Simulation summary

Zn2Cd2MgS5 (C2/m) by PBE -> volume 19 Å³/atom
NiPtCoFe3 (P3m1), ε_biax = -2.25% in the (0001) plane, all other strains zero by r2SCAN -> density of states within about 0.2 eV of the Fermi level 0.564 states/eV per atom, spin polarisation near the Fermi level -60.81 %, largest spin moment on one atom 2.791 μB
FeSe (P4/nmm) by LDA (remark: doubtful) -> density of states within about 0.2 eV of the Fermi level 0.733 states/eV per atom, mean Fermi velocity 2.515 10⁵ m/s
Zn2KBO3Cl2 (R32), ε_biax = +0.8% in the (0001) plane by PBEsol -> energy relative to the unstrained cell 0.706 meV/atom
HfSSe, two-dimensional crystal, ε_biax = -1% in plane by PBEsol -> theoretical band gap 0.4 eV
ordered Ga0.5Al0.5Bi (P3m1), -2.4% strain along [0001], no Poisson relaxation by PBEsol (remark: doubtful: the k-mesh, or the interpolation on it, may be too coarse) -> density of states within about 0.2 eV of the Fermi level 0.044 states/eV per atom
cubic Cs3Sb, uniaxial strain ∥ [110]: -2% by r2SCAN -> theoretical band gap 1.2 eV [experiment: unstrained Cs3Sb (DO3, Fm-3m): band gap = 1.6 eV]
SiC (P3m1) by PET-OMat-S (machine-learned potential) -> formation energy 0.3 eV/atom [experiment: SiC (3C, F-43m): formation enthalpy = -64 kJ/mol]
FeLi2As2O7 (P-1) by r2SCAN -> largest spin moment on one atom 3.650 μB
L12 ScPd3 (Pm-3m) by optB88-vdW -> density of states within about 0.2 eV of the Fermi level 0.711 states/eV per atom, mean Fermi velocity 3.561 10⁵ m/s, shear modulus (Hill average) 62.79 GPa, Young's modulus (Hill average) 165.8 GPa, elastic constant C11 207.3 GPa, elastic constant C12 127.1 GPa
ordered In0.5Ga0.5Te (P-6m2), ε_biax = +1.6% in the (0001) plane by r2SCANh -> theoretical smallest direct gap 0.828 eV
SnMgO2 (P-6m2), lattice fixed to that of MgZnO2 by PBEsol -> elastic constant C44 12.86 GPa
CdPdMgLi (F-43m) by PBE -> elastic constant C44 46.16 GPa, Poisson's ratio (Hill average) 0.343
ScNbO4 (P-4m2) by LDA -> formation energy -3.4 eV/atom
LaYTi2O6 (P4/mmm), on the lattice of LaYAl2O6 by PBEsol -> mean distance to the nearest neighbour 2.008 Å, mean distance from the Ti site to its 6 nearest neighbours 1.863 Å
Mn2Mg2CaO7 (Cmc21) by r2SCAN -> magnetic moment 0.5 μB/atom
PdIr2 (I4/mmm), ε_biax = -1.6% in the (001) plane by SCAN -> volume 14 Å³/atom
InB3N2P2 (P-6m2) by r2SCAN+rVV10 -> density of states within about 0.2 eV of the Fermi level 0.070 states/eV per atom
SnHfPb2O6 (P4/mmm) by PBE -> theoretical band gap 2.3 eV
InSbO2Se2 (Cmmm) by MACE-MPA-0 (machine-learned potential) (remark: doubtful: it relaxed to a cell whose proportions differ from the given one's by over 8%) -> lowest optical phonon at the zone centre (negative if imaginary) 19.97 cm⁻¹
Sn4CuAu3 (P2/m) by PET-OMat-S (machine-learned potential) -> volume 23 Å³/atom
Mn4Bi3As (P-6m2) by vdW-DF-cx -> magnetic moment 1.7 μB/atom
Ga2NP (P3m1) by PBE -> lowest optical phonon at the zone centre (negative if imaginary) 91.73 cm⁻¹
In4TeSeS2, two-dimensional crystal, uniaxial strain εyy = -2%, y in-plane and ⊥ shortest lattice vector by HSE06@PBE -> theoretical band gap 2.2 eV
Ga2NI (P3m1) by PBE -> density of states within about 0.4 eV of the Fermi level 0.301 states/eV per atom
HfSnSi2O8 (I-4m2), -2.4% biaxial strain in the (001) plane by MACE-MPA-0 (machine-learned potential) -> energy relative to the unstrained cell 14.66 meV/atom, mean in-plane stress, positive in tension -9.400 GPa
LiInO2 (I41/amd), -2.4% biaxial strain in the (001) plane by HSE06@PBE -> theoretical band gap 3.2 eV [experiment: LiInO2 (I41/amd): optical gap = 4.0 eV (from a Tauc plot, at an unstated temperature, by diffuse reflectance, on a powder)]
ordered Mg0.5Zn0.5O (P-4m2), ε_biax = -0.8% in the (110) plane by PET-OMat-S (machine-learned potential) -> energy relative to the unstrained cell 0.556 meV/atom, mean in-plane stress, positive in tension -0.922 GPa
ordered Hf0.25Zr0.75O2 (I-42m), uniaxial strain ∥ [001]: +0.5% by PBE -> volume 12 Å³/atom
NbGe2 (Fddd) by MACE-MPA-0 (machine-learned potential) -> shear modulus (Hill average) 111.1 GPa, Young's modulus (Hill average) 276.6 GPa, Poisson's ratio (Hill average) 0.245, longitudinal speed of sound in a polycrystal 6.394 km/s, transverse speed of sound in a polycrystal 3.717 km/s, elastic Debye temperature 483.4 K
MgZn5Sb4 (P-42m), at 3 GPa by PBE -> change in volume -5.887 %
Ag2CuMn (P4/mmm) by MACE-MPA-0 (machine-learned potential) (remark: not the ground state) -> bulk modulus 97 GPa